Simulation summary

According to PBEsol, In2O2Te (I4/mmm) has an electronic DOS in a window of about ±0.2 eV centered on the Fermi energy of 0.202 states/eV per atom.
According to PBE, Ti (Fm-3m) has an average volume per atom of 17.4 Å^3/atom. In the lab, Ti (P63/mmc) shows a volume of 17.66 Å³/atom (diffraction).
According to PBE, NbVN2 (Pmma) (+1.5% biaxial strain in the (010) plane, other dimensions held) has a mean nearest-neighbour distance of 2.161 Å, a shortest N–neighbor distance in the first coordination shell of 2.156 Å and a longest N–neighbour distance in the first coordination sphere of 2.189 Å.
According to r2SCAN, Sc4Al3N7 (R3m, no. 160) has a hole effective mass (harmonic mean over directions) of 0.456 m_0 and a ΔE relative to the R-3m ordered structure (29% unlike pairs) of 0.191 meV atom⁻¹.
According to PBE, a sheet of WTe2 (-1.5% uniaxial strain along a shortest lattice vector) has a hole effective mass (harmonic mean over directions) of 0.420 m_0, an E_strain of 2.373 meV atom⁻¹ and a uniaxial membrane stress (negative in compression) of -1.405 N/m.
At the r2SCAN level, W2MoO9 (P-3m1) shows an enthalpy of formation of -2.19 eV/atom.
At the PBEsol level, Ba2ZrTiO6 (Pmm2, no. 25) (under 6 GPa pressure) shows a lattice parameter a of 4.058 Å, a unit-cell edge length b of 8.029 Å, a c lattice constant of 4.095 Å, a ρ_calc of 6.343 g/cm^3, a mean nearest-neighbour distance of 2.124 Å and a shortest Ti–neighbor distance in the first coordination shell of 1.841 Å.
At the MACE-MPA-0 (machine-learned potential) level, InGa3Al2P6 (P3m1, no. 156) shows a lowest ω_opt(Γ) (< 0 if imaginary) of 45.71 1/cm.